DFT results

Q: What does PBEsol give for In3SbSe2 (I4/mmm) (+2.4% uniaxial deformation along [110])?
A: The a-axis length is 4.220 angstrom, the cell parameter along the c axis is 17.40 angstrom, the crystal density is 6.693 g/cc, the average nearest-neighbour interatomic distance is 2.824 angstrom, the minimum first-shell distance around In is 2.767 angstrom and the longest In bond length in the first coordination shell is 3.029 angstrom.

Task: estimate the r2SCAN result for gold chromium oxide (Au2CrO2) (P-3m1) ((0001) in-plane biaxial strain of +0.5%).
Answer: a-axis length 2.941 angstrom, cell parameter along the c axis 8.787 angstrom, crystal density 12.06 g/cc, average nearest-neighbour interatomic distance 2.083 angstrom, minimum first-shell distance around O 1.964 angstrom and longest O bond length in the first coordination shell 1.964 angstrom

Task: estimate the r2SCAN result for Cd2MgHg2ZnS6 (Cm).
Answer: a-axis length 15.13 angstrom, lattice constant b 4.078 angstrom, cell parameter along the c axis 9.709 angstrom, crystal density 5.220 g/cc, average nearest-neighbour interatomic distance 2.454 angstrom and ∠(a, c) of the conventional cell 105.3 degrees

Q: What does r2SCAN give for NaAgF2 (P21/m) (-1% uniaxial strain along [100])?
A: The a-axis length is 4.634 angstrom, the lattice constant b is 3.267 angstrom, the cell parameter along the c axis is 7.048 angstrom, the crystal density is 5.277 g/cc, the average nearest-neighbour interatomic distance is 2.287 angstrom and the minimum first-shell distance around Ag is 2.323 angstrom.

As measured, CuSbS2 (orthorhombic chalcostibite, Pnma) has a = 6.021, b = 3.802, c = 14.501 Å (powder XRD, on the paper's own axes). As measured, unstrained CuSbS2 (chalcostibite, Pnma) has a density of 4.95 g/cm³ (natural mineral).
Task: estimate the r2SCAN result for chalcostibite CuSbS2 (Pnma) (-1.5% biaxial strain in the (001) plane).
Answer: a-axis length 5.991 angstrom, lattice constant b 3.735 angstrom, cell parameter along the c axis 14.75 angstrom, crystal density 5.018 g/cc, average nearest-neighbour interatomic distance 2.317 angstrom and minimum first-shell distance around Cu 2.271 angstrom

Measurements on unstrained MgSe (cubic) find a density of 4.2 g/cm³.
Q: What does r2SCAN give for NiAs-type magnesium selenide ((0001) in-plane biaxial strain of +3%)?
A: The a-axis length is 3.956 angstrom, the cell parameter along the c axis is 6.337 angstrom, the crystal density is 3.993 g/cc, the average nearest-neighbour interatomic distance is 2.780 angstrom, the minimum first-shell distance around Mg is 2.780 angstrom and the longest Mg bond length in the first coordination shell is 2.780 angstrom.

Measurements on Ba2In2O5 (Ima2) find a = 16.754, b = 6.105, c = 5.973 Å (diffraction, on the paper's own axes).
Q: What does r2SCAN give for Ba2In2O5 (Ima2)?
A: The a-axis length is 16.71 angstrom, the lattice constant b is 6.135 angstrom, the cell parameter along the c axis is 5.983 angstrom, the crystal density is 6.329 g/cc, the average nearest-neighbour interatomic distance is 2.215 angstrom and the minimum first-shell distance around In is 2.042 angstrom.

Q: What does r2SCAN+D3(BJ) give for Pt3Se4Te2 (P3m1) (-0.8% uniaxial deformation along [11-20])?
A: The a-axis length is 3.849 angstrom, the cell parameter along the c axis is 15.44 angstrom, the crystal density is 9.743 g/cc, the average nearest-neighbour interatomic distance is 2.569 angstrom, the minimum first-shell distance around Se is 2.536 angstrom and the longest Se bond length in the first coordination shell is 2.569 angstrom.

Q: What does PBEsol give for the Ca-Y-Au-Zn compound CaYAu2Zn2 (C2/m)?
A: The a-axis length is 7.721 angstrom, the lattice constant b is 4.492 angstrom, the cell parameter along the c axis is 7.198 angstrom, the crystal density is 8.695 g/cc, the average nearest-neighbour interatomic distance is 2.765 angstrom and the average distance between Ca and its 14 nearest neighbours is 3.280 angstrom.

As measured, Cu2ZnSnS4 (I-4) has a = 5.432 Å (powder, X-ray diffraction) and a density of 4.6 g/cm³ (kesterite, X-ray density from cell and atomic weights, approximate).
Q: What does r2SCAN give for kesterite CZTS?
A: The a-axis length is 5.414 angstrom, the cell parameter along the c axis is 10.82 angstrom, the crystal density is 4.601 g/cc, the average nearest-neighbour interatomic distance is 2.322 angstrom, the minimum first-shell distance around S is 2.299 angstrom and the longest S bond length in the first coordination shell is 2.439 angstrom.

Q: What does r2SCAN give for the Hf-Ti-Zn compound HfTiZn2 (Fm-3m)?
A: The a-axis length is 6.410 angstrom, the crystal density is 9.006 g/cc and the average nearest-neighbour interatomic distance is 2.776 angstrom.

As measured, ScCu (Pm-3m) has a = 3.257 Å (experimental lattice constant quoted from earlier work).
Q: What does PBEsol give for B2 ScCu?
A: The a-axis length is 3.213 angstrom, the crystal density is 5.432 g/cc, the average nearest-neighbour interatomic distance is 2.783 angstrom and the average distance between Cu and its 8 nearest neighbours is 2.783 angstrom.